[SevenNet-0 (machine-learned potential)] Sr6CSCl6 [P4/mmm]: bulk modulus = 39 GPa
[PBEsol+DMFT] Nb3Hf3GeSi2 [P-62m], in the unit cell of Zr3Hf3GeSi2: largest lasting moment of a d shell in the paramagnet = 0.094 μB, largest instantaneous moment of a d shell = 1.720 μB, mass enhancement of the quasiparticles = 1.072
[PBE0-1/3] SrBiFeNbO6 [R3], biaxial ε∥ = -0.75%, (0001) plane: largest spin moment on one atom = 3.700 μB
[vdW-DF2] TiTaCo6 [Fm-3m]: formation energy = -0.26 eV per atom
[r2SCAN+D3(BJ)] SnPt3Te8 [P-3m1], +2% biaxial strain in the (0001) plane: lattice constant a = 4.150 Å, lattice constant c = 21.35 Å, density = 8.996 g/cm³, mean distance to the nearest neighbour = 2.792 Å, shortest distance from Te to its first shell of neighbours = 2.720 Å, longest distance from Te to its first shell of neighbours = 3.452 Å
[PET-OMat-S (machine-learned potential)] Zn2RhAl3 [R-3m], pressurized to 10 GPa: shear modulus (Hill average) = 47.43 GPa, Young's modulus (Hill average) = 128.0 GPa, elastic constant C11 = 183.8 GPa, elastic constant C12 = 94.19 GPa, elastic constant C13 = 118.8 GPa, elastic constant C33 = 287.7 GPa
[HSE06] LiHg2InSe2S2 [P-4]: calculated smallest direct gap = 1.529 eV
[SCAN] Al4Sb3Se [Cmmm], in the unit cell of Sc4Sb3Se: calculated band gap = 0.00 eV
[PBEsol] YScTl2S4 [P2/m]: electron effective mass = 0.80 electron masses
[TPSS] aluminum antimonide [R-3m], pressurized to 2 GPa: density of states within about 0.2 eV of the Fermi level = 0.517 states/eV per atom, mean Fermi velocity = 13.83 10⁵ m/s
[r²SCAN] Be2AlGaSi2N6 [P1]: hole mass (harmonic mean over directions) = 0.847 m_e
[HSE06] YPd2Tl3 [P6/mmm]: lowest optical phonon at the zone centre (negative if imaginary) = -60.05 cm⁻¹
[r²SCAN] Ag12Sn2BiP [I4/mmm]: density of states within about 0.4 eV of the Fermi level = 0.281 states/eV per atom
[MS1] cesium hexafluoroiodate(V) [R-3]: electron effective mass = 2.74 electron masses
[PET-OMat-S (machine-learned potential)] AuIn2 [Pnma], biaxial ε∥ = -0.8%, (100) plane: volume = 23.5 Å³ per atom; vs experimental value: unstrained AuIn2 (Fm-3m): volume = 22.91 Å³/atom (diffraction)
[EAM (force field)] WAl8 [I4/mmm], -1% biaxial strain in the (001) plane (remark: doubtful: it relaxed to a cell whose proportions differ from the given one's by over 8%): volume = 16.5 Å³ per atom
[PBEsol] RbAlBiH [R3m]: electron effective mass = 0.06 electron masses
[PBEsol] Cu3PSSe3 [Cm]: formation energy = -0.18 eV per atom
[rev-vdW-DF2] MnN2S2 [P-3m1]: largest spin moment on one atom = 2.772 μB
[r²SCAN] Li2ZnTi3O8 [P213], +1.6% biaxial strain in the (001) plane: volume = 10.5 Å³ per atom
[r²SCAN] Co3Ni2AgSb6 [R-3]: density of states within about 0.4 eV of the Fermi level = 0.598 states/eV per atom
[HSE06] copper germanium selenide [Cmc21], -1.5% (010) biaxial strain, out-of-plane dimension fixed: calculated smallest direct gap = 1.044 eV, energy relative to the unstrained cell = 4.683 meV/atom, mean in-plane stress, positive in tension = -2.308 GPa; vs experimental value: unstrained Cu2GeSe3 (Imm2): band gap = 0.8 eV
[PBEsol] zirconium digermanide [P6222]: volume = 17.7 Å³ per atom; vs experimental value: ZrGe2 (Cmcm): volume = 17.78 Å³/atom (diffraction)
[EAM (force field)] TaCu2Al [P63/mmc]: shear modulus (Hill average) = 19.38 GPa, Young's modulus (Hill average) = 54.37 GPa, elastic constant C11 = 110.7 GPa, elastic constant C12 = 91.61 GPa, elastic constant C13 = 66.37 GPa, elastic constant C33 = 178.0 GPa
[GW (G0W0@PBE)] SrCa2Tl4O9 [R32]: calculated smallest direct gap = 0.926 eV
[r²SCAN] Ti3Cu4 [I4/mmm]: lattice constant a = 3.116 Å, lattice constant c = 19.82 Å, density = 6.866 g/cm³, mean distance to the nearest neighbour = 2.576 Å; vs experimental value: a = 3.126 Å (Ti3Cu4 type)
[rigid-ion Morse (force field)] Mg6SnO8 [Fm-3m], biaxial ε∥ = -0.75%, (001) plane: energy relative to the unstrained cell = 0.867 meV/atom, mean in-plane stress, positive in tension = -1.774 GPa
[r2SCAN+rVV10] ZnHgSe2 [P21/m]: electron effective mass = 0.13 electron masses
[PBEsol] Ca4SbBr5 [C2/m] (remark: without LO-TO splitting): highest zone-center phonon = 230 cm⁻¹
[PET-OMat-S (machine-learned potential)] Cr3NbTi2N6 [P3m1]: volume = 9.4 Å³ per atom
[r²SCAN] RbSiO [I4/mmm]: volume = 26.2 Å³ per atom
[PBEsol] MgIn2SnN4 [I-42m] (remark: without LO-TO splitting): highest zone-center phonon = 609 cm⁻¹